We ran hybrid DFT (HSE06) on rhombohedral yttrium orthoferrite (YFeO3) in #167 and found that its theoretical band-gap energy is 3.71 eV. Experimentally, YFeO3 (Pnma) has a band gap of 2.6 eV (n-type).

When chalcopyrite copper aluminum diselenide in #122 is calculated with hybrid DFT (HSE06), the magnetization M is 0.00 μB per atom.

When TlTmTe2 in R-3m is calculated with HSE06+D3 (remark: 4f levels left out), the theoretical direct band gap is 1.88 eV and the theoretical band-gap energy (incl. SOC) is 0.60 eV.

We ran hybrid DFT (HSE06) on β-LiAsSe2 and found that its theoretical band-gap energy is 1.12 eV. Experiment gives it an optical gap of 1.06 eV (at an unstated temperature).

We ran DFT (r2SCAN) on the (110) surface plane of monoclinic W4MoO12 in #12 and found that its surface energy per unit area is 1.11 J/m^2.

We ran DFT (r2SCAN) on the (100) surface plane of tetragonal LiAlGeS4 in #82 and found that its surface energy per unit area is 0.58 J/m^2.

When trigonal CaZn2P2 in #164 is calculated with diffusion Monte Carlo on cohesion (with LDA's fixed nodes, against r2SCAN), the ΔE_coh (DMC − DFT) is -0.29 eV/atom.

We ran DFT (r2SCAN) on orthorhombic Fe3Zn in #65 and found that its shear elastic modulus is 68 GPa and its E-modulus is 179 GPa.

We ran r2SCAN+U+rVV10 on tetragonal vanadyl molybdate (VMoO5) in #85 and found that its shear elastic modulus is 37 GPa and its E-modulus is 83 GPa.

When breithauptite (nickel antimonide) in #194 (element: Sb) is calculated with r2SCAN, calibrated, the IS (121Sb) is 0.54 mm/s.

When Mg3ZnO4 in Cm is calculated with DFT (r2SCAN), the mean atomic volume is 11.8 Å3/atom.

We ran DFT (r2SCAN) on tetragonal Fe4CoAl in #123 and found that its density is 7.21 g/cm^3, its energy above the lowest-energy combination of other phases is 74 meV/atom, its cohesive energy per atom is 4.63 eV/atom and its electronic DOS g(EF) is 0.59 per eV per atom.

When tetragonal Cu2BeGeS4 in #82 is calculated with DFT (r2SCAN), the density is 4.08 g/cm^3, the energy above the lowest-energy combination of other phases is -1 meV/atom and the cohesive energy per atom is 4.03 eV/atom.

We ran r2SCAN+rVV10 on orthorhombic LuRhGe2 in #63 (no spin) and found that its theoretical band-gap energy is 0.00 eV.

We ran DFT (r2SCAN) on Ba4Bi2O9 in P63/mmc and found that its mean atomic volume is 18.9 Å3/atom.

When the (13-1) surface plane of monoclinic MnAl5 in #12 is calculated with DFT (r2SCAN), the work function Φ is 4.09 eV.